Sr2SnO4 (distrontium stannate) [P4_2/ncm]
functional: r2SCAN
slope of Eg versus pressure: 70.9 meV/GPa
computed slope of Eg versus the natural logarithm of volume: -8.65 eV
computed derivative of the smallest direct gap with respect to ln V: -8.65 eV
bulk modulus (K): 122 GPa
observed: Sr2SnO4 (I4/mmm): bulk modulus 122 GPa (powder, synchrotron XRD in a diamond anvil cell)

B6Pd12Sr [R-3m]
functional: r2SCAN
interband part of Im ε(ω) at a photon energy of 0.5 eV: 86
interband part of Im ε(ω) at a photon energy of 0.75 eV: 36
interband part of Im ε(ω) at a photon energy of 1 eV: 39
interband part of Im ε(ω) at a photon energy of 1.25 eV: 30
interband part of Im ε(ω) at a photon energy of 1.5 eV: 23
interband part of Im ε(ω) at a photon energy of 2 eV: 16

LaGe2 [Cmmm]
functional: r2SCAN
interband part of Im ε(ω) at a photon energy of 0.5 eV: 44
interband part of Im ε(ω) at a photon energy of 0.75 eV: 31
interband part of Im ε(ω) at a photon energy of 1 eV: 27
interband part of Im ε(ω) at a photon energy of 1.25 eV: 28
interband part of Im ε(ω) at a photon energy of 1.5 eV: 21
interband part of Im ε(ω) at a photon energy of 2 eV: 14

Pd3Cu2Zn [P-3m1]
functional: r2SCAN
second-order elastic constant C11: 279 GPa
second-order elastic constant C12: 128 GPa
second-order elastic constant C13: 104 GPa
second-order elastic constant C33: 304 GPa
second-order elastic constant C44: 50.9 GPa
second-order elastic constant C14: 33.9 GPa

D019 GaTi3
functional: r2SCAN
Bader partial charge averaged over Ti sites: 0.56 e
Bader partial charge averaged over Ga sites: -1.69 e

Al4Au3SnSr2 [P-4m2], Mössbauer hyperfine parameters of 119Sn
functional: r2SCAN
δ(Sn) relative to CaSnO3 or SnO2: 2.00 mm/s
Mössbauer quadrupole splitting of tin: 1.37 mm/s
main component Vzz of the EFG tensor at Sn: -16.6 ×10²¹ V/m²
electric field gradient asymmetry η at the tin nucleus: 0.00

Au2FeSc3 [P4/mmm]
functional: r2SCAN
volume per atom: 18.4 Å3/atom

PdPt2Ti2 [P4/mbm]
functional: r2SCAN
remark: metallic, and in good metals electrons carry most of the heat
B/G: 4.73
longitudinal sound velocity vL: 4.48 km/s
shear wave velocity: 1.82 km/s
mean sound speed: 2.06 km/s
Debye temperature TD: 244 K
glass limit of κ_lat: 0.71 W/(m·K)

CuPd6Ta [P4/mmm]
functional: r2SCAN
real part of the dielectric constant at a wavelength of 633 nm: 5.9
imaginary part of the dielectric function at 633 nm: 35

AgO6V2 [P-1]
functional: r2SCAN shifted to the HSE06 gap
refractive index in the long-wavelength limit: 2.89
ion-clamped dielectric constant: 8.34
static electronic birefringence: 0.893
Δn(589 nm): 1.151
direct-transition absorption onset at α = 1 × 10⁴ cm⁻¹: 1.85 eV
computed absorption onset energy minus bandgap: 0.24 eV

Co2Hf2Sn [P4/mbm]
functional: r2SCAN
(ρλ)_max (worst transport axis): 66.6 ×10⁻¹⁶ Ω m²

ZnVP2O7 [P-1]
functional: r2SCAN+U
second-order elastic constant C24: -9.7 GPa
second-order elastic constant C25: 13.7 GPa
second-order elastic constant C26: 8.0 GPa
second-order elastic constant C34: -8.3 GPa
second-order elastic constant C35: 2.8 GPa
second-order elastic constant C36: -18.6 GPa

C6H6N2O4S [P2_1]
functional: r2SCAN+rVV10 shifted to the HSE06 gap
index of refraction at 589 nm for light polarized 28° from the c-axis: 1.53
refractive index nb at 589 nm: 1.94
principal refractive index at 589 nm (47° from a): 1.96

Br4CuGa [P-42c]
functional: r2SCAN+rVV10 shifted to the HSE06 gap
direct-transition absorption onset at α = 1 × 10⁴ cm⁻¹: 3.37 eV
computed absorption onset energy minus bandgap: 0.06 eV
direct-transition absorption onset at α = 10 × 10⁴ cm⁻¹: 3.93 eV
linear absorption coefficient (direct transitions, 589 nm): 0.00 per μm
ideal solar cell efficiency for a 0.5 μm thick absorber with direct absorption only: 1.9 %

Ag6Al [R-3]
functional: r2SCAN
heat of formation: -0.02 eV atom⁻¹

I8K3Mn2 [R-3m]
functional: r2SCAN+U+rVV10
Mn magnetic moment: 4.38 μB

PrScTe4Tl2 [P2/m]
functional: r2SCAN+rVV10
effective mass of electrons along the crystallographic a axis: 0.39 m0
me*[010]: 0.62 m0

Zr5CdPb3 [P63/mcm]
functional: r2SCAN
CIELAB lightness L*: 74
a*: 1
CIELAB yellow-blue coordinate b*: 3
chroma C*: 4

Ca2Cu3O5 [Cmmm]
functional: r2SCAN
elastic shear modulus: 56.0 GPa
Young modulus: 147 GPa
Poisson ratio (ν): 0.31
mass density: 4.96 g/cc
bulk modulus (K): 112 GPa
AU: 5.5

Na2USnCl8 [P2/m]
functional: r2SCAN+U
minimum U–Cl interatomic distance: 2.64 Å
minimum Sn–Cl interatomic distance: 2.71 Å
minimum Na–Cl interatomic distance: 2.72 Å

Ni2Pd3Pt3 [Immm]
functional: r2SCAN
heat of formation: -0.07 eV atom⁻¹

NaBiCd2F8 [I4/mmm]
functional: r2SCAN
electron band mass: 0.87 m0

Sr2Au3In6 [P-62m]
functional: r2SCAN
Bader partial charge averaged over Sr sites: 1.46 e
Bader partial charge averaged over Au sites: -1.22 e
Bader partial charge averaged over In sites: 0.13 e

AgScSe3Sr [C2/m]
functional: r2SCAN shifted to the HSE06 gap
index of refraction at 589 nm for light polarized 6° from the c-axis: 2.99
refractive index at 589 nm nearly parallel to a*: 3.12
refractive index nb at 589 nm: 3.13

Cl12La7Pd [P-1]
functional: r2SCAN+rVV10
computed Eg^dir: 0.38 eV

CsDyS2 [R-3m]
functional: r2SCAN+rVV10
energy spacing of the two uppermost valence bands: 0.00 eV

W5O11(PO4)2 [P21]
functional: r2SCAN+U
Bader partial charge averaged over W sites: 3.19 e
Bader partial charge averaged over P sites: 3.93 e
Bader partial charge averaged over O sites: -1.25 e

B2CeOs2 [Fddd]
functional: r2SCAN
CIELAB lightness L*: 76
a*: 1
CIELAB yellow-blue coordinate b*: 0.00
chroma C*: 1

Mg2SSn [R-3m]
functional: r2SCAN
N_5s(EF) of Sn in states/(eV·Sn atom): 0.043
N_5p(EF) of Sn in states/(eV·Sn atom): 0.37
N_3p(EF) of S in states/(eV·S atom): 0.007

AgTi2Zn [P4mm]
functional: r2SCAN
N_3d(EF) of Ti in states/(eV·Ti atom): 0.75
N_4d(EF) of Ag in states/(eV·Ag atom): 0.037
N_3d(EF) of Zn in states/(eV·Zn atom): 0.010

GaSc2Zr [P4/mmm]
functional: r2SCAN
magnitude of CQ(Zr): 17.8 MHz
highest NQR transition frequency for Zr: 5.34 MHz
main component Vzz of the EFG tensor at Ga: -3.70 ×10²¹ V/m²
electric field gradient asymmetry η at the gallium nucleus: 0.00
magnitude of CQ(Ga): 15.3 MHz
highest NQR transition frequency for Ga: 7.65 MHz

CaIr3Zr2 [P4/mmm], Mössbauer hyperfine parameters of 193Ir
functional: r2SCAN
average isomer shift relative to Ir metal: 1.33 mm/s